Calculated properties

crystal; space group; case; functional; mean atomic volume [Å³ per atom]; expt.
hexagonal MnAl6Si2; P-62m; -; WC; 15.2; -
wadsleyite (Mg2SiO4); Imma; at 10 GPa; DFT (r2SCAN); 9.1; Mg2SiO4 (Imma) at ambient pressure: volume = 9.62 Å³/atom (diffraction)
orthorhombic CaLaAuSSe2; Cmcm; at 4 GPa; DFT-PBEsol; 22.4; -
trigonal AgCu8; P-31m; ε_[1-100] = -0.5%, uniaxial; PET-OMat-S (machine-learned potential); 12.5; -
triclinic C4N5S3; P-1; -; rVV10; 13.6; volume = 13.91 Å³/atom (293 K, diffraction)
ZrTi2Pt2NiGe3; Imm2; -; hybrid DFT (HSE06); 17.2; -
Hf8Co; I4/mmm; -; PET-OMat-S (machine-learned potential); 20.7; -
rhombohedral KScIn2Br6; R3; at 6 GPa; PET-OMat-S (machine-learned potential); 28.1; -
C40 VSi2; P6222; +1% biaxial strain in the (11-20) plane; CHGNet 0.3.0 (machine-learned potential); 12.8; unstrained VSi2 (P6422): volume = 12.82 Å³/atom (diffraction)
alpha-Hf; -; -; optB88-vdW; 22.4; volume = 22.38 Å³/atom (diffraction)
CoPdO3; R3c; -; DFT-PBEsol; 9.7; -
tetragonal RbCl2; I4/mmm; +3% isotropic strain within the (110) plane; AM05; 37.7; -
tetragonal WPt4Ir3; I4/mmm; -; DFT (r2SCAN); 14.9; -
tetragonal Fe5PtPd3Ni; P4mm; -0.5% isotropic strain within the (100) plane; EAM (force field); 12.8; -
tetragonal Sc3Rh2Pt; P4/mmm; -; PET-OMAD-S (machine-learned potential); 16.5; -
rhombohedral Co2Ni2Cu; R3m; -; MACE-MPA-0 (machine-learned potential); 11.2; -
hexagonal Fe3Ge; -; ε_[0001] = -1.2%, uniaxial; PET-OMat-S (machine-learned potential); 11.9; unstrained Fe3Ge (P63/mmc): volume = 12.21 Å³/atom (diffraction)
orthorhombic Ir7Pt; Fmm2; -; PET-OMAD-S (machine-learned potential); 14.2; -
ZrRuFePb; F-43m; -; SevenNet-0 (machine-learned potential); 17.0; -
1T-HfSe2; -; ε_[0001] = +1.5%, uniaxial; vdW-DF2; 28.5; -
cubic V4GaS8; F-43m; -; DFT (r2SCAN); 17.2; volume = 17.34 Å³/atom (diffraction)
Pr2O3; P-3m1; -; MACE-MPA-0 (machine-learned potential); 16.1; Pr2O3 (P321): volume = 15.40 Å³/atom (diffraction)
rhombohedral Zr5Si4; R-3m; +2.25% isotropic strain within the (0001) plane; SG4; 19.7; -
cubic TaPt3; Pm-3m; +1% isotropic strain within the (110) plane; WC; 15.6; unstrained TaPt3 (Pmmn): volume = 15.39 Å³/atom (diffraction)
X2-Y2SiO5; -; -2% isotropic strain within the (001) plane; DFT-PBEsol; 12.8; unstrained Y2SiO5 (C2/c): volume = 13.83 Å³/atom (diffraction)
orthorhombic La2Lu2SiGeO; Cmmm; -; DFT-PBEsol; 22.4; -
monoclinic In2PAs; Pm; +0.8% isotropic strain within the (001) plane; DFT (r2SCAN); 27.4; -
trigonal GaAl3NAs3; P3m1; -; GFN1-xTB (tight binding); 19.6; -
bcc Sn; Im-3m; -; DFT (r2SCAN); 26.9; Sn (I41/amd): volume = 27.05 Å³/atom (diffraction)
rhombohedral Mg4RhCd2Ag; R-3m; -; DFT (r2SCAN); 18.1; -
monoclinic Ba3Ag2Sb4; C2/m; -; PET-MAD-S 1.6 (machine-learned potential); 33.4; -
orthorhombic Cd3HgS4; Pmm2; -; PET-OMat-S (machine-learned potential); 26.3; -